Calculated properties

Bi₂OSe₂ (space group C2/m, #12) by r2SCAN+D4 => volume 25.6 Å³/atom
chalcopyrite copper aluminum diselenide (space group I4̄2d, #122) by HSE06+D3 => volume 21.0 Å³/atom; vs measured: volume = 21.54 Å³/atom (diffraction)
Ga₇Fe₈CoTe₈O₄₈ (space group P312, #149) by HSE => volume 10.5 Å³/atom
wolframite-type zinc tungstate by r2SCAN+rVV10 => volume 10.8 Å³/atom; vs measured: volume = 11.07 Å³/atom (293 K, diffraction)
ilmenite-type nickel titanate by r²SCAN => volume 10.0 Å³/atom; vs measured: volume = 10.08 Å³/atom (diffraction)
cadmium metagermanate ilmenite by r2SCAN+rVV10 => volume 11.2 Å³/atom; vs measured: CdGeO3 (C2/c): volume = 12.98 Å³/atom (diffraction)
NaCaSiO₄H (space group P2₁, #4) by r²SCAN => volume 11.6 Å³/atom; vs measured: volume = 11.62 Å³/atom (diffraction)
Ga₃Pt₈La₃ (space group Immm, #71) by r2SCAN+rVV10 => volume 19.5 Å³/atom
YNi5 (space group P6/mmm) by r²SCAN => volume 13.2 Å³/atom; vs measured: volume = 13.58 Å³/atom (diffraction)
La2BiO5 (space group P21/c) by HSE => volume 16.1 Å³/atom
MgMn₂P₂O₈ (space group P1̄, #2) by r2SCAN+U => volume 12.1 Å³/atom
lithium metagermanate (space group Cmc2₁, #36) by HSE06+D3 => volume 10.2 Å³/atom; vs measured: volume = 10.66 Å³/atom (diffraction)
AlPd₄Sb (space group Pnma, #62) by r²SCAN => volume 16.1 Å³/atom
CuBaSe₂ (space group P4/nmm, #129) by HSEsol => volume 24.6 Å³/atom
AlAu₆Mg₈ (space group R3̄, #148) by r²SCAN => volume 19.6 Å³/atom
Ti₅HfN₆ (space group C2/m, #12) by r²SCAN => volume 9.9 Å³/atom
RuPS (space group P21/c) by r²SCAN => volume 15.2 Å³/atom
InNiSm (space group P6̄2m, #189) by r²SCAN => volume 20.8 Å³/atom
In₁₆BeCd₇Br₃₂ (space group C2/m, #12) by HSEsol => volume 31.3 Å³/atom
ZnPd₁₂Hf₃ (space group P4/mmm, #123) by r²SCAN => volume 15.5 Å³/atom
ilmenite cadmium metastannate (space group R3̄, #148) by HSE => volume 13.0 Å³/atom
In₂Sb₂Te₅ (space group P3̄m1, #164) by rev-vdW-DF2 => volume 31.8 Å³/atom
Ag₂SrSe₂ (space group P3̄m1, #164) by r²SCAN => volume 24.8 Å³/atom
Sr2Cr3As2O2 (space group I4/mmm) by r²SCAN => volume 17.0 Å³/atom
EuCe₂BaO₆ (space group Pmn2₁, #31) by HSE => volume 16.3 Å³/atom
CsK₂ScP₂O₈ (space group P3̄m1, #164) by r2SCAN+rVV10 => volume 14.5 Å³/atom; vs measured: volume = 14.72 Å³/atom (293 K, diffraction)
copper(II) hexafluorotitanate (space group P1̄, #2) by r2SCAN+U+rVV10 => volume 12.0 Å³/atom
Ta₈TiZr₇C₁₆ (space group P1̄, #2) by r²SCAN => volume 11.8 Å³/atom
Pt₃Co₃Ti₂ (space group Pmmm, #47) by r²SCAN => volume 13.5 Å³/atom
Ir₂Sr₂Ge (space group C2/c, #15) by r²SCAN => volume 22.9 Å³/atom
SnGa₄Sb₂Te (space group I4̄2m, #121) by r2SCAN+rVV10 => volume 28.9 Å³/atom
PdCsAs (space group P2₁/c, #14) by r²SCAN => volume 30.6 Å³/atom